Ta2Mo3 in I4/mmm was studied in PBEsol, where its resistivity ρ at 300 K equals 5.2 μΩ cm. In the lab, Mo0.6Ta0.4 (alloy, Im-3m) shows a resistivity of 21.2 μΩ cm (273 K, dc four-probe).
Within HLE16, LiZrPtGa in F-43m, #216 is found to have a computed Eg of 0.98 eV.
Within PBEsol, Na2SnGeCl6 in R3 is found to have a harmonic mean of the directional hole effective masses of 0.799 m0, a Voigt–Reuss–Hill shear modulus of 4.41 GPa, an E_Hill of 11.46 GPa, a highest Γ-point phonon frequency of the simulation cell of 267.2 cm⁻¹, a mixing energy relative to NaGeCl3 and NaSnCl3 in the R3c structure of 3.390 meV per atom and a Hill-averaged Poisson ratio of 0.300.
Within r2SCAN+D4, Ca2MgPAs in Cmc2_1, #36 is found to have a conduction-band effective mass of 0.38 m0.